LiAuO2 (C2/m)
functional: r²SCAN+rVV10
min ω_opt(Γ): -91 cm⁻¹
ω_max(Γ) with LO–TO splitting: 674 cm⁻¹

Mg2CoCuAl4 (Amm2)
functional: r2SCAN
ΔEf: -0.20 eV per atom

SrPd3 (Pm-3m)
functional: r²SCAN, from the optical spectrum
intraband plasma frequency: 3.99 eV

Mg3Hg2 (P4/mbm), pH: 7
functional: a Pourbaix diagram (r²SCAN, with tabulated energies of ions and oxides)
aqueous decomposition free energy ΔG_pbx at 1.23 V and pH 7: 4.11 eV per atom
fraction of non-O, non-H atoms dissolved or released as gas at pH 7 and 1.23 V: 100 %
volume of oxygen-bearing solid decomposition products relative to the original volume at 1.23 V and pH 7: 0.0

2H-GaS
functional: r²SCAN+rVV10 with independent particles and HSE06's gap
high-frequency dielectric constant ε∞ in the independent-particle approximation: 6.17
polarization-dependent absorption edge shift: 0.98 eV
photovoltaic efficiency limit for an absorber thickness of 500 nm: 4.2 %
absorption coefficient at 589 nm: 0.00 per μm
expt.: electronic permittivity 5.3 (hexagonal, along c)

BaZn2SnBi (P4/nmm)
functional: r²SCAN+rVV10
crystallographic density Dx: 7.45 g/cc
energy above the convex hull of competing phases: 25 meV atom⁻¹
cohesive energy: 2.80 eV per atom
total DOS at the Fermi energy: 0.25 per eV per atom

Na2Sr2Ti4VSi2O16(PO4) (P1)
functional: r2SCAN
optical permittivity ε_opt: 4.15
min ω_opt(Γ): 64 cm⁻¹
ω_max(Γ) with LO–TO splitting: 1061 cm⁻¹
average frequency ω_avg of the polar lattice vibrations: 130 cm⁻¹

Mg2PdH2 (I4/mmm)
functional: PBEsol
atomic volume: 11.7 Å^3/atom

BiGaO3 (Pc)
functional: r2SCAN
optical permittivity ε_opt: 4.29
min ω_opt(Γ): 60 cm⁻¹
ω_max(Γ) with LO–TO splitting: 827 cm⁻¹
average frequency ω_avg of the polar lattice vibrations: 108 cm⁻¹

CsInSnTe4 (I-4)
functional: r2SCAN
optical permittivity ε_opt: 5.87
minimum optical vibrational frequency: -23 cm⁻¹
ω_max(Γ) with LO–TO splitting: 206 cm⁻¹

HgICl (Cm)
functional: at 0 K, r²SCAN+rVV10
max. clamped EO coefficient rij: 22.50 pm/V
maximum n³r (clamped): 183.1 pm/V
maximum ratio of clamped n³r to the dielectric constant in the field direction: 12.77 pm/V

BaGe (Cmcm)
functional: r²SCAN+rVV10
ΔEf: -0.74 eV per atom